With CHGNet 0.3.0 (machine-learned potential), we obtain for AlB2-type TiB2 (space group No. 191) (pressure: 8 GPa) (remark: without LO-TO splitting) a highest phonon wavenumber at q = 0 (without LO–TO splitting) of 615 1/cm.

With PET-OMat-S (machine-learned potential), we obtain for Cd3Hg3Zn2Se8 (space group No. 35) (remark: without LO-TO splitting) a highest phonon wavenumber at q = 0 (without LO–TO splitting) of 196 1/cm.

With PBE, we obtain for TiO2 (space group No. 180) (remark: without LO-TO splitting) a highest phonon wavenumber at q = 0 (without LO–TO splitting) of 953 1/cm. When TiO2 (rutile, P42/mnm) is measured, the highest zone-centre phonon is 826 cm⁻¹ (single crystal, B2g mode).

Calculations on Hg4TeSe2S (space group No. 111) with r2SCAN (remark: without LO-TO splitting) yield a highest phonon wavenumber at q = 0 (without LO–TO splitting) of 224 1/cm.

Calculations on NiAs-type AuSn (-3% equibiaxial strain in (11-20)) with PET-MAD-S 1.6 (machine-learned potential) (remark: without LO-TO splitting) yield a highest phonon wavenumber at q = 0 (without LO–TO splitting) of 186 1/cm.

Calculations on B2 IrAl (space group Pm-3m) with AM05 (remark: without LO-TO splitting) yield a highest phonon wavenumber at q = 0 (without LO–TO splitting) of 300 1/cm.

Calculations on galena (PbS) (space group No. 225) with WC (remark: without LO-TO splitting) yield a highest phonon wavenumber at q = 0 (without LO–TO splitting) of 72 1/cm. Experiment gives it a highest zone-centre phonon of 65 cm⁻¹ (at 300 K).

Calculations on Ru4GeV (space group No. 174) with PET-OMat-S (machine-learned potential) (remark: without LO-TO splitting) yield a highest phonon wavenumber at q = 0 (without LO–TO splitting) of 336 1/cm.

Calculations on wurtzite ZnO (space group P63mc) with vdW-DF-C09 (remark: without LO-TO splitting) yield a highest phonon wavenumber at q = 0 (without LO–TO splitting) of 559 1/cm. In experiments on ZnO (P63mc), the highest zone-centre phonon is 552 cm⁻¹ (the silent B1 mode, at 10 K, by inelastic neutron scattering, on a single crystal).

With rigid-ion Morse (force field), we obtain for SnSiO4 (space group No. 187) (remark: without LO-TO splitting) a highest phonon wavenumber at q = 0 (without LO–TO splitting) of 1046 1/cm.

Calculations on Mo3Fe3Sn2 (space group No. 166) with MACE-MPA-0 (machine-learned potential) (remark: without LO-TO splitting) yield a highest phonon wavenumber at q = 0 (without LO–TO splitting) of 240 1/cm.

With r2SCAN, we obtain for LaSc2S4Cl (space group No. 123) (remark: without LO-TO splitting) a highest phonon wavenumber at q = 0 (without LO–TO splitting) of 340 1/cm.